Calculated properties

When Mg2GeO4 (P-3m1) is calculated with DFT-r2SCAN, the computed bandgap is 4.30 eV. Measurements on Mg2GeO4 (spinel, Fd-3m) find an optical gap of 5.1 eV (film, spectroscopic ellipsometry).
When intermetallic PtPdCu6 (P4/mmm) (in the PtNiCu6 lattice) is calculated with DFT-PBEsol, the phonon-limited basal-plane resistivity at 300 K is 2.748 uOhm cm, the ρ_c (phonon-limited, 300 K) is 2.662 uOhm cm, the λ is 0.108 and the conduction-electron mean free path at 300 K is 33.29 nm.
We ran r²SCAN+rVV10 on Zn2SeTe (R3m) and found that its D_calc is 4.736 g cm⁻³, its nearest-neighbor distance averaged over all atoms is 2.457 angstrom, its lattice parameter along the a axis is 4.151 angstrom, its length of lattice vector c is 23.78 angstrom and its Zn-site bond length averaged over the 3 nearest neighbours is 2.457 angstrom.
When Y4AsP2Se (P2/m) (-1.5% biaxial strain in the (001) plane) is calculated with DFT-r2SCAN, the density of states within about 0.2 eV of the Fermi energy is 0.204 states/eV per atom, the E_strain is 5.599 meV atom⁻¹ and the average in-plane stress (tensile positive) is -2.583 GPa.
When CsCl-type YZn (external pressure of 1 GPa) is calculated with DFT-r2SCAN, the density of states within about 0.2 eV of the Fermi energy is 0.921 states/eV per atom and the average band velocity magnitude at E_F is 3.719 10⁵ m/s.
When Ga4NPSbAs (I-4) is calculated with M06-SX, the electron effective mass is 0.11 m0.
We ran CAM-B3LYP on Ga7As5Sb2 (I-4m2) (in the Al7As5Sb2 lattice) (remark: doubtful: the k-mesh, or the interpolation on it, may be too coarse) and found that its computed lowest direct band-gap energy E_dir is 4.538 eV.
When NiSnF6 (R-3) is calculated with vdW-DF-C09 (remark: doubtful: it relaxed to a cell whose proportions differ from the given one's by over 8%), the average volume per atom is 12.0 Å³/atom. In the lab, it shows a volume of 13.18 Å³/atom (diffraction).